CuAlCl$_{2}$Br$_{2}$ in Cm, uniaxial [010] strain of +1% by PBE+D3(BJ) => volume 23.4 Å³/atom
Fe$_{4}$AsP in P4mm, (001) plane strained biaxially by -2.4% by SevenNet-0 (machine-learned potential) => volume 11.7 Å³/atom
8H-SiC, (0001) plane strained biaxially by +1.5% by CHGNet 0.3.0 (machine-learned potential) => volume 10.7 Å³/atom; vs experimental value: unstrained SiC (8-layer polytype, P63mc): volume = 10.34 Å³/atom (diffraction)
In$_{8}$P$_{7}$As in Cm, (010) plane strained biaxially by -3% by r2SCAN => volume 25.1 Å³/atom